First-principles data

Hg1 Mg1 O2 [R-3m, no. 166], Bi-for-Hg substitution, on 1 of 13 sublattice sites by PBEsol (remark: doubtful: the moment doesn't fit the electron count, so bands are partly filled on this k-mesh) -> theoretical width of the largest electronic gap close to E$_F$ 0.942 eV, theoretical gap between the highest occupied and lowest unoccupied levels 0.000 eV
copper zinc tin selenide [I-42m, no. 121], Si-for-Sn substitution, on 1 of 4 sublattice sites by PBE0 -> theoretical width of the largest electronic gap close to E$_F$ 1.452 eV, theoretical gap between the highest occupied and lowest unoccupied levels 1.452 eV; vs measured: undoped Cu2ZnSnSe4 (I-4): band gap = 1.0 eV
Pb2 Se2 Sn1 Te1 [P3m1, no. 156] by HSE06 -> theoretical width of the largest electronic gap close to E$_F$ 0.617 eV, theoretical gap between the highest occupied and lowest unoccupied levels 0.617 eV
GST-124 [R3m, no. 160], B-for-Sb substitution (site 1 of 2), on 1 of 8 sublattice sites by B1WC (remark: doubtful) -> theoretical width of the largest electronic gap close to E$_F$ 0.474 eV, theoretical gap between the highest occupied and lowest unoccupied levels 0.474 eV
Be1 Hg5 Te6 [Cm, no. 8], Au-for-Hg substitution (site 1 of 3), on 1 of 15 sublattice sites by HSE06 -> theoretical width of the largest electronic gap close to E$_F$ 0.343 eV, theoretical gap between the highest occupied and lowest unoccupied levels 0.000 eV
Al2MnWO8 [Cmmm], Mg substituting for Al, 1 in 4 by HSE06 -> theoretical width of the largest electronic gap close to E$_F$ 0.991 eV, theoretical gap between the highest occupied and lowest unoccupied levels 0.674 eV, total magnetic moment per cell 5 μ_B, largest single-site spin moment (m$_{max}$) 2.911 μ_B
Ba4 Bi2 O1 [P2$_1$/m, no. 11] by PBEsol+D3 -> theoretical width of the largest electronic gap close to E$_F$ 0.419 eV, theoretical gap between the highest occupied and lowest unoccupied levels 0.419 eV
GaB4P4Sb [I-4], Si substituting for P, 1 in 16 by HSE06 -> theoretical width of the largest electronic gap close to E$_F$ 1.466 eV, theoretical gap between the highest occupied and lowest unoccupied levels 0.000 eV
Bi2 O12 S3 [C2/c, no. 15], Sb-for-Bi substitution, on 1 of 4 sublattice sites by evGW0@PBEsol -> theoretical width of the largest electronic gap close to E$_F$ 6.663 eV, theoretical gap between the highest occupied and lowest unoccupied levels 6.663 eV
zinc fluorotitanate [R-3, no. 148], Cd-for-Zn substitution, on 1 of 4 sublattice sites by M06-2X -> theoretical width of the largest electronic gap close to E$_F$ 10.65 eV, theoretical gap between the highest occupied and lowest unoccupied levels 10.65 eV
S2 Se1 Y2 [Immm, no. 71], As-for-S substitution, on 1 of 14 sublattice sites by HSE06 (remark: doubtful) -> theoretical width of the largest electronic gap close to E$_F$ 1.045 eV
Br6 Ga1 Rb1 [P1, no. 1] by DD-r2SCANH -> theoretical width of the largest electronic gap close to E$_F$ 5.102 eV, theoretical gap between the highest occupied and lowest unoccupied levels 5.102 eV
As1 Cl1 Te1, two-dimensional crystal by HISS -> theoretical width of the largest electronic gap close to E$_F$ 2.780 eV, theoretical gap between the highest occupied and lowest unoccupied levels 2.780 eV
Ga3 In1 Te4 [P6$_3$mc, no. 186], Zn-for-Ga substitution (site 1 of 3), on 1 of 18 sublattice sites by HSE06+D3(BJ) -> theoretical width of the largest electronic gap close to E$_F$ 0.539 eV, theoretical gap between the highest occupied and lowest unoccupied levels 0.000 eV
In2 N6 Sc3 Y1 [C2, no. 5], O-for-N substitution (site 1 of 3), on 1 of 18 sublattice sites by r²SCAN -> theoretical width of the largest electronic gap close to E$_F$ 1.970 eV, theoretical gap between the highest occupied and lowest unoccupied levels 0.000 eV
La2 O6 Sr1 Zr1 [R3, no. 146], Ti-for-Zr substitution, on 1 of 4 sublattice sites by HSE06 -> theoretical width of the largest electronic gap close to E$_F$ 5.300 eV, theoretical gap between the highest occupied and lowest unoccupied levels 5.300 eV